Pb$_{2}$Sn$_{2}$HgS$_{5}$ (space group Cm, no. 8); WC; m$_{e}$* 0.31 mₑ
Mn$_{2}$CoNi (space group I$\bar{4}$m2, no. 119); PBEsol (remark: doubtful); D(E) averaged from about 0.4 eV below to about 0.4 eV above E$_{F}$ 1.060 states/eV per atom; spin polarization P close to the Fermi level -14.18 %; largest local spin magnetic moment μ$_{spin}$ 2.386 μ_B
Au2In2BiSb (space group P-4m2), +2% biaxial strain in the (001) plane; PET-OMat-S (machine-learned potential); strain energy 4.004 meV per atom; average of the two in-plane principal stresses (tension taken as positive) 1.187 GPa
NbCuNi$_{6}$ (space group Cmmm, no. 65), P = 8 GPa; HSE06 (remark: without LO-TO splitting); ω$_{max}$(Γ) 291 cm^-1
SrAg$_{5}$ (space group F$\bar{4}$3m, no. 216), cell parameters taken from CaAg$_{5}$; WC; calculated E$_{gap}$ 0.00 eV
AlGeO$_{3}$ (space group P$\bar{3}$1m, no. 162); MS-B86bl; hole conductivity effective mass (directional harmonic mean) 0.669 mₑ
CsMgAuSeS (space group C2/m, no. 12); r2SCAN; volumetric mass density 5.348 g/cm³; avg. NN distance r$_{NN}$ 2.649 Å; cell length a 14.43 Å; unit-cell parameter b 6.514 Å; lattice constant c 6.147 Å; lattice angle β of the conventional cell 90.35 deg
Ni$_{3}$Si (space group I4/mmm, no. 139); RPA@r2SCAN; enthalpy of formation -0.32 eV atom⁻¹ [experimental value: Ni3Si (Pm-3m): formation enthalpy = -149.1 kJ/mol (298 K)]
ordered Sc$_{1.5}$In$_{0.5}$YN$_{3}$ (space group P3m1, no. 156); PET-OMAD-S (machine-learned potential); frequency of the lowest Γ-point optical mode (negative values denote imaginary frequencies) 80.23 cm^-1; average κ$_{L}$ at 300 K 9.111 W/m·K; κ$_{ph}$(300 K) perpendicular to the c axis 10.03 W/m·K; lattice thermal conductivity in the c direction at 300 K 7.265 W/m·K; orientation-averaged phonon thermal conductivity at 300 K for isotopically pure material 9.115 W/m·K
KBrCl$_{2}$ (space group P6$_{3}$/mmc, no. 194); PBEsol (remark: without LO-TO splitting); ω$_{max}$(Γ) 309 cm^-1
RbKLi2Se2 (space group P4mm); PBEsol; static dielectric constant 8.6
ordered Sn$_{0.5}$Si$_{0.5}$O$_{2}$ (space group C222$_{1}$, no. 20); WC; calculated direct gap E$_{g}$,dir 3.118 eV
orthorhombic SiSe$_{2}$, P = 0.5 GPa; rev-vdW-DF2; volume per atom 26.7 A^3/atom [experimental value: SiSe2 (Ibam) at ambient pressure: volume = 28.28 Å³/atom (diffraction)]
LiCa2NTe (space group P4/mmm); PBEsol; enthalpy of formation -1.16 eV atom⁻¹
CsLiCdO$_{2}$ (space group P3m1, no. 156); PBEsol; compression modulus 59 GPa
ordered Zn$_{0.2}$Cd$_{0.8}$S$_{0.4}$Se$_{0.6}$ (space group R3m, no. 160); r2SCAN; hole conductivity effective mass (directional harmonic mean) 0.315 mₑ
CsCl-type IrAl; r2SCAN; D(E) averaged from about 0.2 eV below to about 0.2 eV above E$_{F}$ 0.224 states/eV per atom; Fermi velocity averaged over the Fermi surface 4.018 10⁵ m/s
rocksaline MgMoN$_{2}$; PBEsol; volume per atom 9.5 A^3/atom [experimental value: volume = 9.68 Å³/atom (298 K, diffraction)]
Zr3GeO8 (space group I-42m), +0.75% shear strain between [001] and [110]; HISS; calculated direct gap E$_{g}$,dir 6.847 eV
SrZnSn (space group P6$_{3}$/mmc, no. 194); PET-OMat-S (machine-learned potential); compression modulus 35 GPa
Al2TeS4 (space group C2/m), on the lattice of Ga2TeS4; r2SCAN+D3(BJ) (remark: without LO-TO splitting); ω$_{max}$(Γ) 545 cm^-1
CaCu$_{4}$P$_{2}$ (space group R$\bar{3}$m, no. 166); r2SCAN; volume per atom 14.7 A^3/atom
YGa$_{2}$ (space group Cmcm, no. 63); PET-OMAD-S (machine-learned potential) (remark: without LO-TO splitting); ω$_{max}$(Γ) 212 cm^-1
SrPtAgGe$_{2}$ (space group I$\bar{4}$m2, no. 119); HSE06; compression modulus 84 GPa
HfPtSe3Te (space group P3m1), +1.5% biaxial strain in the (0001) plane; optB88-vdW; D(E) averaged from about 0.2 eV below to about 0.2 eV above E$_{F}$ 0.134 states/eV per atom; strain energy 4.716 meV per atom; average of the two in-plane principal stresses (tension taken as positive) 1.935 GPa
MgS (space group R3m, no. 160), cell parameters taken from MgSe; r2SCAN; calculated E$_{gap}$ 3.43 eV
Ba$_{3}$Hf$_{2}$O$_{7}$ (space group I4/mmm, no. 139), under biaxial strain of -0.75% in the (100) plane; HSE06; calculated E$_{gap}$ 5.12 eV
Pb3SnO (space group Pm-3m); PBEsol; volume per atom 25.0 A^3/atom
NaAuSe (space group F$\bar{4}$3m, no. 216); TASK; calculated E$_{gap}$ 0.00 eV
TiVGe (space group P4/nmm, no. 129); HSE06; compression modulus 170 GPa
MnGa (space group P2$_{1}$3, no. 198); r2SCAN; D(E) averaged from about 0.2 eV below to about 0.2 eV above E$_{F}$ 0.554 states/eV per atom; spin polarization P close to the Fermi level -69.19 %; largest local spin magnetic moment μ$_{spin}$ 3.396 μ_B
CsRhSe2 (space group R3m); r2SCANh; calculated direct gap E$_{g}$,dir 1.939 eV